Simulation summary

| Formula | Symmetry | Case | Functional | Remark | Result | observed |
|---|---|---|---|---|---|---|
| SnSi7 | Amm2 | +2% biaxial strain in the (001) plane, other dimensions held | LAK | - | calculated lowest direct bandgap 0.880 eV | - |
| pyrochlore lanthanum hafnium oxide | Fd-3m, no. 227 | - | r2SCAN | - | average volume per atom 14.1 Å3/atom | - |
| Sc2InGaO6 | R3 | - | vdW-DF-cx | - | ΔEf -2.88 eV/atom | - |
| BiScH6 | Fm-3m, no. 225 | - | PET-OMAD-S (machine-learned potential) | without LO-TO splitting | maximum zone-center phonon frequency (no LO-TO splitting) 1593 1/cm | - |
| In3PSb2 | Imm2, no. 44 | - | PBEsol | - | compression modulus 49 GPa | - |
| rubidium fluoride | F-43m, no. 216 | - | PBE | without LO-TO splitting | maximum zone-center phonon frequency (no LO-TO splitting) 171 1/cm | RbF (Fm-3m): highest zone-centre phonon = 156 cm⁻¹ (far-infrared reflection) |
| SnGeSe2 | R-3m | - | PBE | - | lattice parameter a 4.140 Å; c lattice constant 20.36 Å; ρ 5.758 g cm⁻³; average distance from each atom to its closest neighbor 2.898 Å; distance from tin to the closest atom in its first coordination shell 3.002 Å; maximum first-shell Sn–neighbour separation r_max 3.002 Å | - |
| Au4SSe | Amm2, no. 38 | - | PW91 | - | calculated lowest direct bandgap 0.240 eV | - |
| PbTiO2S | Pmm2, no. 25 | under 6 GPa | PBEsol | - | average volume per atom 14.7 Å3/atom | - |
| Sc3AlN4 | R-3m, no. 166 | - | SevenNet-0 (machine-learned potential) | - | elastic tensor component C44 106.1 GPa; Hill-averaged Poisson ratio 0.292; vL (polycrystal) 9.255 km/s; polycrystalline transverse sound velocity 5.013 km/s; Debye characteristic temperature from elastic data 756.9 K | - |
| bismuth antimonate | Pnna, no. 52 | under 5 GPa | PBEsol | - | calculated E_gap 2.89 eV | - |
| Cu5FeSe6 | P3m1, no. 156 | +1.5% (0001) biaxial strain | PBEsol | - | average volume per atom 19.1 Å3/atom | - |
| Al3AsSe3 | R3m, no. 160 | - | PET-OMat-S (machine-learned potential) | - | lowest optical phonon frequency at Γ (imaginary shown as negative) 25.73 1/cm | - |
| Ge2COS | Cc, no. 9 | +0.75% (001) biaxial strain | PBE0@PBE | - | calculated lowest direct bandgap 3.232 eV | - |
| Hf3ZrN4 | C2/m, no. 12 | +3% axial strain along [010] at fixed cross-section | r2SCAN | - | average distance from each atom to its closest neighbor 2.255 Å; distance from nitrogen to the closest atom in its first coordination shell 2.238 Å; maximum first-shell N–neighbour separation r_max 2.346 Å | - |
| m-hafnia | - | -0.5% (010) biaxial strain | PBEsol | - | calculated E_gap 4.07 eV | unstrained HfO2 (monoclinic, P21/c): band gap = 5.7 eV |